First-principles data

Compound; Space group; System; experiment; Theory; Remark; Speed of sound (longitudinal, polycrystalline) [km/s]; Polycrystalline shear wave velocity [km/s]; Debye characteristic temperature from elastic data [K]
EuGe2-type CaSi2; P-3m1; -; -; DFT-PBEsol; -; 6.474; 3.597; 433.5
C15 Laves phase BaPd2; -; in the BaRh2 lattice; -; DFT-PBE; -; 3.934; 1.915; 231.3
cubic Mg2Si; -; -; Debye temperature = 570 K (from elastic constants, resonant ultrasound); DFT-PBEsol; -; 7.647; 4.789; 568.7
SC16 GaAs; -; -; "GaAs (F-43m): longitudinal speed of sound = 5.24 km/s, transverse speed of sound = 3.35 km/s (single crystal, 300 K, piezoelectrically active shear mode); GaAs (phase not stated): Debye temperature = 353 K (single crystal, 100 K, calorimetric)"; DFT-PBEsol; -; 4.686; 2.761; 331.2
Ti3InN4; Pm-3m; -; -; PET-OMAD-S (machine-learned potential); -; 8.216; 4.624; 706.4
AuInSn; F-43m; -; -; PET-OMat-S (machine-learned potential); -; 2.746; 1.261; 143.7
cubic perovskite CsPbF3; -; -; -; PET-MAD-S 1.6 (machine-learned potential); -; 3.347; 1.691; 199.8
rock-salt LaN; Fm-3m; -; Debye temperature = 300 K (B1, calorimetric, computed per mole of metal atoms only, low-temperature specific heat); DFT-PBEsol; -; 5.638; 3.148; 397.2
rock-salt SnSe; -; -; "SnSe (Pnma): longitudinal speed of sound = 2730 m/s (ultrasonic pulse echo), transverse speed of sound = 1250 m/s (ultrasonic pulse echo); SnSe (orthorhombic, Pnma): Debye temperature = 210 K (80 K)"; PW91; -; 3.905; 2.252; 246.4
SrLa; P-6m2; -; -; AM05; -; 2.834; 1.513; 144.8
Ca6SnSiN2; Fm-3m; -; -; MACE-MPA-0 (machine-learned potential); -; 5.538; 3.320; 378.2
B2 AlNi; Pm-3m; -; -; EAM (force field); -; 4.971; 2.133; 302.7
delta-NbN; -; -; "Debye temperature = 363 K (calorimetric, heat capacity); NbN (hexagonal epsilon-NbN, P63/mmc): longitudinal speed of sound = 8.77 km/s (ceramic, 300 K, ultrasonic interferometry), transverse speed of sound = 4.91 km/s (ceramic, 300 K, ultrasonic interferometry)"; PET-MAD-S 1.6 (machine-learned potential); -; 6.519; 3.009; 456.7
Ca3PbS; Pm-3m; at 1 gigapascals; -; PW91; doubtful: differences from other cells or methods may come from unequal k-meshes, smearings or other settings; 4.442; 2.657; 282.9
AuCu3-type YIn3; Pm-3m; -; -; SevenNet-0 (machine-learned potential); -; 3.083; 1.274; 146.4
ordered In0.75Ga0.25N; Pm-3m; -; -; DFT (r2SCAN); -; 6.503; 3.713; 536.8